DFT results

1. ZrSi₅C₆ in R3, lattice parameters set to TiSi₅C₆ values: DFT-r2SCAN mean nearest-neighbour distance 1.880 angstrom, avg. NN distance at the Zr site (4 neighbors) 2.148 angstrom
2. ordered Ga₀.₄Al₀.₆P₀.₈As₀.₂ in Imm2: r2SCAN+D4 (remark: without LO-TO splitting) top zone-centre optical mode 472 1/cm
3. LiYSSe in R3m: DFT-PBEsol elastic tensor component C13 24.45 GPa, elastic tensor component C33 71.90 GPa, elastic tensor component C44 22.43 GPa, ν (Hill average) 0.248, longitudinal acoustic velocity (polycrystalline average) 4.624 km s⁻¹, polycrystalline transverse sound velocity 2.677 km s⁻¹
4. Ni₃Ti in Fmmm: DFT-r2SCAN mean atomic volume 11.5 Å3/atom [measured: Ni3Ti (P63/mmc): volume 11.67 Å³/atom (diffraction)]
5. Pb4Cd2Se3Te3 in Cm: DFT-r2SCAN (remark: without LO-TO splitting) top zone-centre optical mode 139 1/cm
6. ordered Sc₀.₂₅Ga₀.₅Al₀.₂₅N in P2/m: DFT-PBEsol directionally averaged long-wavelength refractive index 2.812
7. TlLi₂AsCl₆ in R3̄: DFT-PBEsol CBM effective mass 0.72 mₑ
8. RhSrKH₆ in F4̄3m: DFT-r2SCAN CBM effective mass 0.60 mₑ
9. ordered K₀.₇₅Rb₀.₂₅ClF in Amm2: HSE03 shear modulus (VRH average) 6.62 GPa, E_VRH 17.87 GPa, maximum zone-centre phonon frequency ω_max of the modelled cell 486.3 1/cm, ΔH_mix relative to RbClF (I4/mmm) and KClF (I4/mmm) 3.953 meV/atom, ν (Hill average) 0.350, longitudinal acoustic velocity (polycrystalline average) 3.413 km s⁻¹
10. ZrCdCs₂O₄ in I4̄: MACE-MPA-0 (machine-learned potential) bulk modulus B 31 GPa
11. Hf3Mo2WN6 in R32: PET-MAD-S 1.6 (machine-learned potential) formation energy per atom -0.96 eV atom⁻¹
12. Tl₂ZnSiSe₄ in I4̄2m: PET-OMat-S (machine-learned potential) formation energy per atom -0.52 eV atom⁻¹